r²SCAN run on Ca3SSe2 (space group Immm) finished: hole conductivity effective mass (directional harmonic mean) = 0.495 mₑ, polycrystalline shear modulus in the Voigt-Reuss-Hill approximation = 38.12 GPa, polycrystalline Young's modulus (Hill) = 92.84 GPa, VRH Poisson's ratio = 0.218, speed of sound (longitudinal, polycrystalline) = 5.571 km/s
r²SCAN run on KGaO2 (potassium metagallate) (space group P63/mmc) finished: electron band mass = 0.34 mₑ
OFR2 run on NiAu3In8 (space group Pm-3m) finished: volume per atom = 22 Å^3/atom
AFQMC run on InAlO3 (space group R3c) finished: energy of cohesion = 5.458 eV/atom
HSE run on Mn2CoGa (space group F-43m), +2.4% biaxial strain parallel to (111) finished: calculated energy band gap = 0.0 eV [experimental value: unstrained Mn2CoGa (F-43m): band gap = 0 eV (metallic, no gap)]
PBEsol on HSE06 bands with spin–orbit coupling run on B2PAs (space group I-42d) finished: mobility of holes parallel to the basal plane at T = 300 K = 1315 cm2/V·s, 300 K hole mobility along the crystallographic c axis = 1300 cm2/V·s, mean mobility of holes parallel to the strained plane at 300 K = 1308 cm2/V·s, hole mobility μ⊥ at 300 K (perpendicular to the strain plane) = 1315 cm2/V·s
evGW0@r²SCAN run on AlSb (aluminum antimonide) (space group P42/mnm), in the GaSb lattice finished: calculated energy band gap = 1.5 eV [experimental value: unstrained AlSb (zincblende, F-43m): band gap = 1.62 eV]
DFT-LDA run on RbAu3Si (space group R3m) finished: elastic constant C44 = 14.16 GPa, VRH Poisson's ratio = 0.394, speed of sound (longitudinal, polycrystalline) = 3.090 km/s, S-wave velocity of the polycrystalline material = 1.295 km/s, elastic Debye temperature θD = 155.2 K
r²SCAN run on CdAs2 (cadmium diarsenide) (space group I4122) finished: polycrystalline shear modulus in the Voigt-Reuss-Hill approximation = 21.99 GPa, polycrystalline Young's modulus (Hill) = 56.72 GPa, elastic constant C11 = 52.78 GPa, elastic constant C12 = 39.04 GPa, elastic constant C13 = 34.22 GPa
GGA-PBEsol run on HfTi3Si2C6 (space group P3m1), -0.75% biaxial strain parallel to (0001) finished: calculated energy band gap = 0.6 eV
r²SCAN run on La2InGa3Al4 (space group Amm2), +1.6% axial strain along [001] at fixed cross-section finished: lowest ω_opt(Γ) (< 0 if imaginary) = 73.06 1/cm
PBEsol+SOC run on BaInSiH (space group P3m1) finished: calculated lowest direct band-gap energy E_dir = 0.701 eV
r²SCAN run on In3YSb2Te6 (space group Cm) finished: volume per atom = 35 Å^3/atom
rVV10 run on FeS (iron(II) sulfide) (space group P4/nmm), uniaxial strain ∥ [100]: +2% finished: lowest ω_opt(Γ) (< 0 if imaginary) = 238.8 1/cm
SevenNet-l3i5 (machine-learned potential) run on ZnRuGa (space group Pmmm), in the MgRuGa lattice finished: lowest ω_opt(Γ) (< 0 if imaginary) = 54.35 1/cm
PBEsol+DMFT run on IrRh2Al4 (space group Cmmm) finished: largest paramagnetic-state d-shell local moment at long times = 0.038 Bohr magnetons, maximum equal-time d-shell moment = 1.114 Bohr magnetons, effective mass enhancement = 1.035
AM05 run on Ca3ZnAl3Ge2 (space group P-62m) finished: formation enthalpy = -0.4 eV/atom
HSE12s run on Gd3GaO (space group Pm-3m), uniaxial strain ∥ [001]: -2.4% (remark: not the ground state) finished: calculated energy band gap = 0.0 eV
r²SCAN+D3(BJ)-ATM run on LaSc2InN (space group P4/mmm) finished: volume per atom = 21 Å^3/atom
r²SCAN+rVV10 run on In2CdF4 (space group I4/mmm), +2.4% biaxial strain parallel to (001) (remark: without LO-TO splitting) finished: highest Γ-point phonon frequency = 363 1/cm
GGA-PBEsol run on CsLiMgO2 (space group C2/m) finished: hole conductivity effective mass (directional harmonic mean) = 2.879 mₑ
GGA-PBEsol run on SrCaYAgSe4 (space group P2/m), -1.6% biaxial strain in the (001) plane finished: elastic strain energy = 3.705 meV/atom, average in-plane normal stress (+ tensile, − compressive) = -1.491 GPa
GGA-PBEsol run on CsLi2Sb (space group Amm2) finished: polycrystalline shear modulus in the Voigt-Reuss-Hill approximation = 8.90 GPa, polycrystalline Young's modulus (Hill) = 22.74 GPa, VRH Poisson's ratio = 0.277, speed of sound (longitudinal, polycrystalline) = 2.872 km/s, S-wave velocity of the polycrystalline material = 1.595 km/s
AFQMC run on LiN3 (lithium azide) (space group C2/m) finished: energy of cohesion = 4.090 eV/atom
GGA-PBEsol run on CuAgAl2Br8 (space group C2) (remark: doubtful: it relaxed to a cell whose proportions differ from the given one's by over 8%) finished: volume per atom = 31 Å^3/atom
PET-MAD-S 1.6 (machine-learned potential) run on TaMoRuPt (space group Pmmm) finished: compression modulus = 252 GPa
BEEF-vdW run on Cs2MgCdAs2 (space group P-4m2) finished: lowest ω_opt(Γ) (< 0 if imaginary) = 51.60 1/cm
MACE-MPA-0 (machine-learned potential) run on Pb2AlNbO6 (space group P4/mmm) finished: volume per atom = 13 Å^3/atom
HSE run on alpha-cristobalite silica (space group P41212), -1% biaxial strain parallel to (110) finished: out-of-plane strain ε⊥ for the (110) orientation = -0.083 %
r²SCAN run on Rb5NaSOTe (space group P4mm) finished: volume per atom = 42 Å^3/atom
WC run on Ta2VFeCo2 (space group C2/m) finished: density of electronic states g(E) within roughly 0.2 eV on either side of the Fermi level = 1.144 states/eV per atom
r²SCAN run on ZnGe2 (space group Fm-3m) finished: volume per atom = 19 Å^3/atom